Calculated properties

## Nb3Ru4In [R-3m], +1.5% biaxial strain in the (0001) plane
DFT-PBEsol results
average volume per atom: 15.8 Å3/atom

## Cl [C2/m]
r2SCAN+D3(BJ) results
average volume per atom: 28.1 Å3/atom
measured: Cl (Cmce): volume 27.89 Å³/atom (55 K, diffraction)

## GaInNAs [Pmm2]
DFT-r2SCAN results
average volume per atom: 18.7 Å3/atom

## RuTiZrPb₃O₉ [Amm2], (100) biaxial strain, ε = +1.2%
DFT-PBEsol results
average volume per atom: 13.1 Å3/atom

## Hg₃MgSe₄ [Pc], +1% [001] uniaxial strain
DFT-PBEsol results
average volume per atom: 28.3 Å3/atom

## GaTi₂C MAX phase, -2.4% [0001] uniaxial strain
DFT-PBEsol results
average volume per atom: 13.2 Å3/atom

## Ni₂NbSi [Fm3̄m]
vdW-DF2 results
average volume per atom: 13.7 Å3/atom

## La₂OSeF₂ [R3̄m], P = 4 GPa
DFT-r2SCAN results
average volume per atom: 17.8 Å3/atom

## Ta2O5 [Pbam], +1% uniaxial strain along [100]
PET-OMAD-S+D3(BJ) (machine-learned potential) results
remark: doubtful: it relaxed to a cell whose proportions differ from the given one's by over 8%
average volume per atom: 16.5 Å3/atom
measured: unstrained Ta2O5 (Pmmm): volume 12.73 Å³/atom (diffraction)

## Ru [Fm3̄m], (111) biaxial strain, ε = -1%
DFT (LDA) results
average volume per atom: 13.0 Å3/atom
measured: unstrained Ru (P63/mmc): volume 13.55 Å³/atom (diffraction)

## AlGaPd₂Cd₄ [P6̄m2], (0001) biaxial strain, ε = -1.2%
DFT-PBEsol results
average volume per atom: 17.8 Å3/atom

## SnAlFe [I4mm], (001) biaxial strain, ε = +2.25%
DFT-PBEsol results
average volume per atom: 15.5 Å3/atom